BaBi2O4 (C2/m) was studied in r2SCAN+rVV10, where its net spin moment equals 0.00 μB/atom.
ZrMoO4 (I41/amd) was studied in r2SCAN+U, where its net spin moment equals 0.33 μB/atom.
ThCr2Si2-type LaCo2Si2 (I4/mmm) was studied in r²SCAN, where its bulk elastic modulus equals 110 GPa.
Within r2SCAN+rVV10, rhombohedral Sr3(AsO4)2 (R-3m, #166) is found to have a mass density of 5.04 g/cc, a decomposition energy (negative if stable) of -174 meV per atom and a cohesion energy of 5.26 eV atom⁻¹.
Within r2SCAN+rVV10, rhombohedral DySbTe2Se (R-3m, #166) (remark: 4f moments left out) is found to have a net spin moment of 0.00 μB/atom.
Within r²SCAN, a (100)-oriented cubic Cd2TiO4 surface (Fd-3m, #227) is found to have an IP of 6.89 eV.
orthorhombic MoSiB (Cmcm, #63) was studied in r²SCAN, where its heat of formation equals -0.29 eV atom⁻¹.
ScNi3Ge2 (C2/m) was studied in r²SCAN (remark: the magnetic order is undecided), where its net spin moment equals 0.05 μB/atom.
Within r²SCAN, triclinic NiGa8Sn7F40 (P1, #1) is found to have a heat of formation of -2.65 eV atom⁻¹.
Within r2SCANh, triclinic Bi15SbO24 (P1, #1) is found to have a net spin moment of 0.00 μB/atom.
cubic Ni6ZnGa8 (Pm-3m, #221) was studied in r²SCAN, where its heat of formation equals -0.29 eV atom⁻¹.
stannite Cu2HgSiTe4 (I-42m) was studied in HSE06 with spin-orbit coupling where it matters, at 300 K, where its m*_DOS,h (HSE06) equals 0.60 m0.
Within r²SCAN, orthorhombic Mn5Ge (Cmmm, #65) is found to have a mean E_vac for a set of vacancies of 1.44 eV.
The (01-12) surface of rhombohedral BiAlO3 (R3c) was studied in r²SCAN, where its E_surf equals 0.88 J/m2.
orthorhombic NbMoBC (Cmcm, #63) was studied in r²SCAN, where its atomic volume equals 10.8 Å^3/atom.
monoclinic Hf16Ti16C32O (Cm, #8) (no spin) was studied in r²SCAN, where its atomic volume equals 11.3 Å^3/atom.
Ga on Si's site in BeZnSi2As4 (I-4) was studied in a hydrogen-like model (on r2SCAN's band mass) (remark: a hydrogen-like estimate), where its acceptor level above the VBM equals 0.05 eV and its depth of the deepest CTL from the closest band edge equals 0.05 eV.
Experimentally, Li6Zn3(BO3)4 (P-1) has a volume of 10.04 Å³/atom (296 K, diffraction). triclinic Li6Zn3(BO3)4 (P-1, #2) was studied in r²SCAN, where its atomic volume equals 9.9 Å^3/atom.
trigonal ordered Mg0.8Hg0.2Se (P3m1, #156) was studied in DD-RSH-CAM with spin-orbit coupling, where its offset of the lowest direct gap above the band gap calculated with DD-RSH-CAM equals 0.00 eV.
Within RPBE, a (01-12)-oriented L1₁-ordered PtCu surface (remark: on (01−12), next to Cu and Pt) is found to have an Ea(O2(g) dissociative adsorption, RPBE) of 0.06 eV, a dissociation barrier of adsorbed O2 (RPBE) of 0.53 eV, a RPBE transition-state energy for O2 dissociation of 0.06 eV and an E_ads(dissociated O2, adjacent fragments, RPBE) of -1.31 eV.
Zn3InAlO6 (R3m) was studied in r²SCAN, where its mass density equals 5.72 g/cc, its decomposition energy (negative if stable) equals 34 meV per atom and its cohesion energy equals 4.53 eV atom⁻¹.
Ru on Bi's site in Bi2O2S (Pnnm) was studied in the study of a defect (r2SCAN, against HSE06's band edges), where its defect formation energy (DFE) with EF at the center of the band gap, under defect-favoring growth conditions equals 1.81 eV.
Within r²SCAN, a dilute Co solute in VB3 (C2/m) is found to have an E_sol(Co) of 0.56 eV, an enthalpy of solution of Co at saturation of 1.24 eV and a ΔV_rel(Co) of -1.4 Å^3.
The (010) surface of HfAl (Pnma) was studied in r²SCAN, where its vacuum work function equals 4.12 eV.